{"formula": "NaAg5Cl6", "sg": "C2/m", "xc": "HSE06", "theoretical minimum direct energy gap [eV]": 2.82, "theoretical electronic band gap Eg with SOC included [eV]": 2.75}
{"formula": "Sr2InTaO6", "sg": "C2/m", "expt.": "Sr2InTaO6 (P21/c): band gap 3.84 eV (powder, diffuse reflectance)", "xc": "GW (G₀W₀@r2SCAN)", "theoretical minimum direct energy gap [eV]": 6.33, "QP weight at the VBM": 0.77, "Z factor at the conduction band edge": 0.82, "theoretical electronic band gap Eg with SOC included [eV]": 6.28, "theoretical minimum direct band gap with spin-orbit coupling [eV]": 6.30}
{"formula": "Cu2SnV3(PO4)6", "sg": "P1", "xc": "HSE06", "theoretical minimum direct energy gap [eV]": 0.36, "theoretical electronic band gap Eg with SOC included [eV]": 0.36}
{"formula": "Rb3MnBr5", "sg": "I4/mcm", "xc": "r2SCAN+U+rVV10", "theoretical minimum direct energy gap [eV]": 4.32}